Calculated properties

compound; space group; theory; result; experiment
dipotassium hexafluororhenate (K2ReF6); P-3m1; r2SCAN+rVV10; volume 14.4 Å³/atom; volume 15.34 Å³/atom (diffraction)
MgSiF6·2H2O; P-1; r2SCAN+rVV10; "theoretical excess of a free layer's least direct gap over its band gap 0.07 eV; depth of a free layer's highest filled level below the vacuum's 8.76 eV; step in the vacuum level across a free layer 0.00 eV; theoretical excess of a free layer's band gap over the crystal's 0.89 eV; net moment of a free layer 0 μB per nm²"; -
MnCr2O8; Pnnm; r2SCAN+U; "largest atomic moment 2.55 μB; magnetisation 0.00 T; lead of parallel spins over the best other order -10 meV per magnetic atom"; -
Li2Mo3N2S4; Cm; r2SCAN+rVV10; formation energy -0.95 eV/atom; -